Simulation summary

According to PET-OMat-S (machine-learned potential), NiFe (space group P4mm) ((001)-plane biaxial strain: -1%) has a mean atomic volume of 11.1 A^3/atom. In experiments on unstrained NiFe (P4/mmm), the volume is 11.49 Å³/atom (diffraction).

According to PBE0@PBE, anatase-type SnO2 (space group I41/amd) (uniaxially strained by +3% along [001], zero transverse strain) has a computed lowest direct bandgap of 4.289 eV. In experiments on unstrained SnO2 (rutile, P42/mnm), the band gap is 3.8 eV (powder, UV-vis-NIR diffuse reflectance).

At the r2SCAN level, La2YScO6 (space group Amm2) shows an electron band mass of 1.03 m₀.

At the PBE level, ZrSe (space group P63/mmc) shows a mean atomic volume of 20.1 A^3/atom.

At the PBEsol level, ZnSb2TiS6 (space group R3) (remark: doubtful) shows an average distance from the Zn site to its 6 nearest neighbors of 2.559 angstrom.

According to r2SCAN, InGaNAs (space group R3m) has a DOS(EF) of 0.081 states/eV per atom.

At the PBE level, AuAlTe2 (space group R-3m) (using the AgAlTe2 cell parameters) shows an electronic DOS in a window of about ±0.2 eV centered on the Fermi energy of 0.481 states/eV per atom and a Fermi velocity averaged over the Fermi surface of 6.854 10⁵ m/s.

According to LDA, a sheet of MgCdCl4 has an electron affinity χ of 4.07 eV.